Calculated properties

When Ga2Ge2O7 (C2/c) is calculated with DFT (r2SCAN), the volume is 12.0 Å³/atom. We ran r²SCAN+rVV10 on Sc2GeTe4 (P2/m) and found that its volume is 29.1 Å³/atom. Experiment gives Ti4Cu2O (Fd-3m) a volume of 13.35 Å³/atom (diffraction). We ran DFT (r2SCAN) on η-Ti4Cu2O and found that its volume is 13.2 Å³/atom. We ran DFT (r2SCAN) on Ta4Ru (R-3m) and found that its volume is 16.9 Å³/atom. We ran DFT (r2SCAN) on Ba2Te3 (P-1) and found that its volume is 42.7 Å³/atom. We ran DFT-PBEsol on Zr5AuIn2 (P4/mmm) and found that its volume is 20.8 Å³/atom. We ran r²SCAN+rVV10 on Rb2CuBr5 (I4mm) and found that its volume is 32.6 Å³/atom. Experimentally, GaTe (C2/m) has a volume of 29.94 Å³/atom (diffraction). We ran r²SCAN+D4 on GaTe (gallium telluride) (R3m) and found that its volume is 30.6 Å³/atom.